Computed values

According to r2SCAN, KBa4Ti5O14F (P4/mmm) has an average volume per atom of 12.7 Å^3/atom.

According to r²SCAN+U, CuMnFeO4 (P4122) has an average volume per atom of 10.4 Å^3/atom.

At the r2SCAN level, YMgPt4Si2 (Amm2) shows an average volume per atom of 16.5 Å^3/atom.

At the r²SCAN+rVV10 level, Na3Ca2YbBiSb2 (Amm2) shows an average volume per atom of 28.7 Å^3/atom.

According to r2SCAN, Sc8C3OS3 (R-3m) has an average volume per atom of 15.5 Å^3/atom.

According to r²SCAN+U, BaCr(AsO4)2 (C2/m) has an average volume per atom of 14.1 Å^3/atom.

At the r2SCAN level, Rb2HgNp3O12 (C2/m) shows an average volume per atom of 17.9 Å^3/atom.

At the r2SCAN level, K2Np3O8(TeO3)2 (P-1) shows an average volume per atom of 16.9 Å^3/atom.

According to r2SCAN, Ga5Al (I4/mcm) has an average volume per atom of 18.3 Å^3/atom.

According to r²SCAN+rVV10, CsRb2ScCl6 (P21/c) has an average volume per atom of 32.6 Å^3/atom.

According to r2SCAN, Rh4CuAl3 (Pmmm) has an average volume per atom of 13.1 Å^3/atom.

According to r²SCAN+U, Na6CuF8 (I4/mmm) has an average volume per atom of 12.8 Å^3/atom.

According to r²SCAN+rVV10, C5H8N6OS2 (P-1) has an average volume per atom of 10.6 Å^3/atom. In experiments on it, the volume is 11.32 Å³/atom (293 K, diffraction).

According to r2SCAN, Ca2MgNi4P3 (P-4m2) has an average volume per atom of 14.8 Å^3/atom.

According to r²SCAN+rVV10, Bi3InTe6 (Cmc21) has an average volume per atom of 35.2 Å^3/atom.

According to r²SCAN+rVV10, Ba6P2NSe (P21/c) has an average volume per atom of 34.1 Å^3/atom.

According to r2SCAN, CsTl2LaF6 (R3) has an average volume per atom of 23.3 Å^3/atom.

According to r2SCAN, CaAg7Ga5 (Imm2) has an average volume per atom of 17.8 Å^3/atom.

According to r2SCAN, Sc3Mo4 (I4/mmm) has an average volume per atom of 18.7 Å^3/atom.

According to r2SCAN, Pd8SiTe2 (C2/m) has an average volume per atom of 16.5 Å^3/atom.

According to r2SCAN, ScHf3Ir2 (Pmc21) has an average volume per atom of 19.9 Å^3/atom.

According to r²SCAN+rVV10, C8H9Cl2NO4 (P-1) has an average volume per atom of 10.2 Å^3/atom. As measured, it has a volume of 10.96 Å³/atom (303 K, diffraction).

At the r2SCAN level, GdAg2In (Fm-3m) shows an average volume per atom of 21.4 Å^3/atom. As measured, it has a volume of 21.12 Å³/atom (diffraction).

According to r2SCAN, L10 MnPd (P4/mmm) has an average volume per atom of 14.7 Å^3/atom. Experiment gives MnPd (P4/mmm) a volume of 14.84 Å³/atom (diffraction).

At the r2SCAN level, Y3ZrAs4 (Cmmm) shows an average volume per atom of 23.4 Å^3/atom.

According to r2SCAN, BaRuZn2In (P4/mmm) has an average volume per atom of 24.9 Å^3/atom.

At the r2SCAN level, Tl2PuF6 (P42/mnm) shows an average volume per atom of 22.7 Å^3/atom.

According to r²SCAN+rVV10, KOs2O8 (P-1) has an average volume per atom of 15.6 Å^3/atom.

According to r2SCAN, Y6CSe5 (C2/m) has an average volume per atom of 22.9 Å^3/atom.

According to r2SCAN, Mn4Ni15Si (P4/mmm) has an average volume per atom of 11.0 Å^3/atom.

At the r²SCAN+rVV10 level, Sr2SBr2 (P-3m1) shows an average volume per atom of 32.3 Å^3/atom.

According to r2SCAN, ordered YAs0.5P0.5 (R-3m) has an average volume per atom of 23.8 Å^3/atom.